First-principles data

When KCrF3 (C2/m) is measured, the ordered moment is 3.34 μB (for Cr, at 10 K, by neutron diffraction, on a polycrystal). We ran DFT (r2SCAN) on KCrF3 (space group Pm-3m) and found that its site magnetic moment (max.) is 3.25 μB, its spontaneous magnetization is 0.66 T, its spin polarization ratio at the Fermi energy (absolute value) is 100 % and its energy gain of the FM state over the most stable alternative spin configuration is 71 meV per magnetic atom.

When CoO4VZn (space group Imma, #74) is calculated with r²SCAN+U, the mean atomic volume is 10.5 Å3/atom.

Experimentally, Cu2S3Sn (Cc) has a density of 4.708 g/cm³ (monoclinic, single crystal, X-ray density). We ran DFT-PBE on Cu2S3Sn (space group Cc, #9) and found that its calculated density is 4.60 g/cm^3, its E_hull (compound itself excluded from the hull) is 18 meV/atom, its cohesive energy is 3.57 eV atom⁻¹ and its D(E_F) is 0.025 per eV per atom.

In experiments on Cl2Cu (monoclinic layered, C2/m), the ordered moment is 0.5 μB (for Cu, 2 K, neutron powder diffraction). We ran r²SCAN+rVV10 on Cl2Cu (space group C2/c, #15) and found that its site magnetic moment (max.) is 0.57 μB, its spontaneous magnetization is 0.00 T and its energy gain of the FM state over the most stable alternative spin configuration is -3 meV per magnetic atom.

We ran r²SCAN+rVV10 on Eu(OH)3 (space group P21/m) and found that its net spin moment is 0.00 μB/atom.

When NiO3Pb (space group R3c, #161) is calculated with r²SCAN linear response, Monte Carlo, the Néel temperature from linear-response theory is 239 K.

When zircon-type CrErO4 is calculated with DFT-PBE, the bulk modulus B_0 is 132 GPa.

We ran r²SCAN linear response, mean field on V3O4 (space group I41md) (transition: Néel) and found that its mean-field Néel temperature T_N from linear-response theory is 745 K.